First-principles data

[N12] AlCd3Pd4 (space group I4/mmm, #139) (remark: doubtful: it relaxed to a cell whose proportions differ from the given one's by over 8%): formation energy = -0.53 eV per atom
[GGA-PBEsol] Au4Mn2Pd3 (space group C2/m, #12) (remark: not the ground state): formation energy = -0.15 eV per atom
[SevenNet-0+D3(BJ) (machine-learned potential)] LaO4Rb2Y (space group P2/m, #10): formation energy = -2.78 eV per atom
[RPA@PBEsol] CsIrS2 (space group R3m, #160) (remark: doubtful: it includes the strain energy of another functional's geometry): formation energy = -0.83 eV per atom
[r²SCAN+rVV10] PtS4W (space group C2/m, #12): formation energy = -0.45 eV per atom
[RPA@r²SCAN] CaLi4Sb2 (space group R-3m, #166) (remark: doubtful: it includes the strain energy of another functional's geometry): formation energy = -0.87 eV per atom
[rMS-RPBEl] MnNa2O4Rb (space group I-4, #82) (remark: doubtful: it includes the strain energy of another functional's geometry): formation energy = -1.53 eV per atom
[GGA-PBEsol] AlC2Hf7N2 (space group Pmm2, #25): formation energy = -0.90 eV per atom
[RPA@r²SCAN] C2PbSeZr4 (space group P-6m2, #187): formation energy = -1.09 eV per atom
[r²SCAN] Cd4Ga6O12S (space group I-43m, #217): formation energy = -1.77 eV per atom
[optB88-vdW] AlCTa2 MAX phase (space group P6_3/mmc, #194): formation energy = -0.60 eV per atom
[r²SCAN] AlCo3MoV3 (space group P-6m2, #187): formation energy = 0.14 eV per atom
[WC] BaBiCuTe3 (space group Cmcm, #63): formation energy = -0.67 eV per atom
[HSE] KAgPtF6 (space group P312) (remark: doubtful: it includes the strain energy of another functional's geometry): formation energy = -1.82 eV per atom
[PET-OMAD-S (machine-learned potential)] AsIn2PS6 (space group Pmmm, #47): formation energy = -0.14 eV per atom
[PET-MAD-S 1.6+D3(BJ) (machine-learned potential)] C4H4BI3N2 (space group P-1, #2): formation energy = -0.15 eV per atom
[TM] BiPd6Te2 (space group I4mm, #107) (remark: doubtful: it includes the strain energy of another functional's geometry): formation energy = -0.32 eV per atom
[r²SCAN] ordered Sc0.5Al0.5N (space group R-3m, #166): formation energy = -1.77 eV per atom
[GGA-PBEsol] In2Al4As5P (space group P3m1): formation energy = -0.34 eV per atom
[r²SCAN] CaCdCl6In2 (space group R3, #146): formation energy = -1.58 eV per atom
[r²SCAN] Al4As6B3P (space group Imm2, #44): formation energy = -0.23 eV per atom
[r²SCAN] Ir2GaB2 (space group I4/mmm): formation energy = -0.31 eV per atom
[r²SCAN] silver indium telluride (space group Pca2_1, #29): formation energy = -0.31 eV per atom; vs measured: AgInTe2 (I-42d): formation enthalpy = -115 kJ/mol (at 298 K, by electromotive force measurements)
[r²SCAN] Cd2HgSTe4Zn2 (space group P1, #1), P1 ordering, 56% unlike pairs: formation energy = -0.52 eV per atom